DFT results

Formula, Space group, Case, experimental value, Method, Remark, Result
LaMn2Li3, P6/mmm, "Lu_La, 1 out of 6", -, vdW-DF-C09, -, N(E) within ~0.4 eV of E_F 0.841 states/eV per atom; net μ_spin per cell 0.015 μ_B; largest atomic spin magnetic moment 3.420 μ_B
ZrTi3O8, I-42m, -, -, r²SCAN, doubtful: the cell and its end members may not have kept one structure, enthalpy of mixing ΔH_mix from the P42/nmc end members ZrO2 and TiO2 -5.192 meV atom⁻¹
ordered VCl1.5Br1.5, -, atomically thin sheet, -, rVV10, -, net spin moment 0.50 Bohr magnetons per atom
TiMoSi2, -, "slab cut parallel to the (100) plane, film thickness ~8 Å, plane indexed on the ordered lattice, Hf replacing the outermost Ti atoms", -, r²SCAN, -, N(E) within ~0.2 eV of E_F 0.571 states/eV per atom
Ba2PdO3(010) surface, Immm, t_film = 4.1 Å, -, r²SCAN+rVV10, -, calculated bandgap 1.05 eV
Zr2CuSe4, I41/amd, "neutral Zr vacancy, 28-atom cell, from the pure elements", -, PET-MAD-S 1.6 (machine-learned potential), -, formation energy 3.36 eV
ordered SnSe0.5Te0.5, P2_1/m, "atomically thin sheet, thickness of 2 layers", -, r²SCAN+rVV10, -, ionisation energy 4.53 eV
B1 ScN, -, -, volume = 11.46 Å³/atom (diffraction), GGA-PBEsol, -, cell volume per atom 11.2 Å³ per atom
In5P2AsSb2, R3m, -, -, MACE-MPA-0+D3(BJ) (machine-learned potential), -, cell volume per atom 29.8 Å³ per atom
ordered Zr0.5Ti0.5Si2(010) surface, Amm2, t_film = 7.2 Å, -, MACE-MPA-0 (machine-learned potential), -, surface energy σ 1.96 J m⁻²
GeBiSbTe4, R3m, "atomically thin sheet, 1L nanosheet", -, rev-vdW-DF2, doubtful, ionisation energy 5.38 eV
ordered InP0.8Sb0.2, I-4m2, "Mg_In (site 3 of 3), doped with 20% magnesium", -, GGA-PBEsol, -, length of lattice vector a 4.132 Å; c-axis lattice parameter 31.43 Å; avg. dopant–NN distance (4 neighbors) 2.560 Å; atomic volume change ΔΩ/Ω_0 -0.925 %
Cd3SSe2, Cmc2_1, -, -, GGA-PBE, -, formation energy -0.62 eV atom⁻¹
ordered Ge0.25Si0.75, P1, "As_Ge (site 1 of 3), 1 out of 6", -, GGA-PBEsol, -, length of lattice vector a 3.882 Å; b lattice parameter 6.734 Å; c-axis lattice parameter 10.26 Å; avg. dopant–NN distance (4 neighbors) 2.440 Å; atomic volume change ΔΩ/Ω_0 -0.348 %
zincblende HgSe(110) surface, -, t_film = 6.5 Å, -, HSE, -, EA 4.37 eV
Sb2Se3, Pnma, "sheet, 2 layers", Sb2Se3 (Pnma): electron affinity = 4.15 eV, PBE+D3(BJ), -, EA 4.23 eV
hessite (Ag2Te), -, "(010) facet, t_film = 4.4 Å", -, GGA-PBEsol, -, calculated minimum direct band gap 0.258 eV
ReRu3, P63/mmc, "(0001) surface, 8.6 Å film", -, GGA-PBEsol, -, N(E) within ~0.2 eV of E_F 1.197 states/eV per atom
SrCu2Sb2(100) surface, P4/nmm, t_film = 4.5 Å, -, optB88-vdW, doubtful: it includes the strain energy of another functional's geometry, surface energy σ 0.62 J m⁻²
ordered MoSe0.5Te1.5, P3m1, "Bi_Se, 1 out of 4", -, r²SCAN+D3(BJ), -, substitution energy 1.94 eV
ordered W0.6Mo0.4Si2, Fmmm, -, -, MACE-MPA-0 (machine-learned potential), -, cell volume per atom 13.5 Å³ per atom
wurtzite BP, P63mc, "(10-10) surface, 8.3 Å film", -, GGA-PBE, -, average nearest-neighbor distance 1.907 Å; separation of the film's two opposite outermost atomic planes 6.487 Å; closest atom–atom distance 1.832 Å
MoSeTe, R3m, "atomically thin sheet, 1L nanosheet", -, LDA, doubtful, EA 3.68 eV
Pd4Ni2Ge3, Amm2, -, -, r²SCAN, -, calculated bandgap 0.00 eV